| Formula | Space group | Case | Functional | Remark | Highest-frequency Γ mode without LO–TO splitting [cm-1] | measured |
|---|---|---|---|---|---|---|
| Cs3RbTe2 | P-4m2 | -0.75% biaxial strain in the (001) plane | r²SCAN+D3(BJ) | without LO-TO splitting | 84 | - |
| orthorhombic In₂ScN₃ | Cmc2₁ | - | PET-OMAD-S+D3(BJ) (machine-learned potential) | without LO-TO splitting | 636 | - |
| rhombohedral InKCl₃ | R3 | - | r²SCAN | without LO-TO splitting | 260 | - |
| tetragonal Ga₃La₂Ca | P4/mmm | under uniaxial strain of +2.4% in the [001] direction | GGA-PBEsol | without LO-TO splitting | 175 | - |
| cubic RhPSe | P2₁3 | - | vdW-DF2 | without LO-TO splitting | 344 | - |
| Mg2GeO4 | Fd-3m | +2.4% uniaxial strain along [001] | GGA-PBEsol | without LO-TO splitting | 736 | unstrained Mg2GeO4 (Fd-3m): highest zone-centre phonon = 777 cm⁻¹ (powder, Raman) |
| tetragonal AlCuI₄ | I4̄ | - | HSE | without LO-TO splitting | 331 | - |
| monoclinic Ag₂B₂TeS₂Se | C2 | +3.6% biaxial strain parallel to (001) | GGA-PBEsol | without LO-TO splitting | 625 | - |
| MgZnHg2S4 | Cm | - | GGA-PBEsol | without LO-TO splitting | 338 | - |
| orthorhombic ZnCdMg₂Se₄ | Amm2 | - | PET-OMAD-S+D3(BJ) (machine-learned potential) | without LO-TO splitting | 306 | - |
| tetragonal ordered LiCl₀.₅I₀.₅ | I4̄2d | - | r²SCAN | without LO-TO splitting | 382 | - |
| monoclinic HgMn₃Te₄ | Pm | - | r²SCAN | not the ground state; without LO-TO splitting | 187 | - |
| tetragonal NaInI₄ (sodium tetraiodoindate) | I4̄ | - | MACE-MPA-0 (machine-learned potential) | without LO-TO splitting | 170 | - |
| cubic K₆OTe₂ | Fm3̄m | - | GGA-PBEsol | without LO-TO splitting | 331 | - |
| monoclinic HgCdSr₄As₄ | Cm | -0.5% biaxial strain parallel to (001) | GGA-PBEsol | without LO-TO splitting | 185 | - |
| tetragonal In₂SnGeN₄ | I4̄2m | - | HSE | without LO-TO splitting | 691 | - |
| tetragonal Al₈CoFeMn₂ | I4/mmm | - | GGA-PBEsol | without LO-TO splitting | 440 | - |
| rhombohedral Li₂NaSbBr₆ | R3̄ | - | PET-OMat-S (machine-learned potential) | without LO-TO splitting | 254 | - |
| tetragonal Ru₄Ca₂Sr₂SiGe₃ | I4mm | +0.8% biaxial strain parallel to (001) | MACE-MPA-0 (machine-learned potential) | without LO-TO splitting | 328 | - |
| monoclinic Al₃CuY₂ | Cm | - | GGA-PBEsol | without LO-TO splitting | 353 | - |
| rhombohedral ZnCd₂CaSe₄ | R3m | at 4 GPa | PET-MAD-S 1.6 (machine-learned potential) | without LO-TO splitting | 285 | - |
| MgPb2Sn2Se5 | R3m | on the lattice of MgCd2Sn2Se5 | r²SCAN | without LO-TO splitting | 258 | - |
| tetragonal AlAu₃ | P4/mmm | - | optPBE-vdW | without LO-TO splitting | 144 | - |
| rhombohedral Al₄TeSeS₂ | R3m | at 1 GPa | rVV10 | without LO-TO splitting | 453 | - |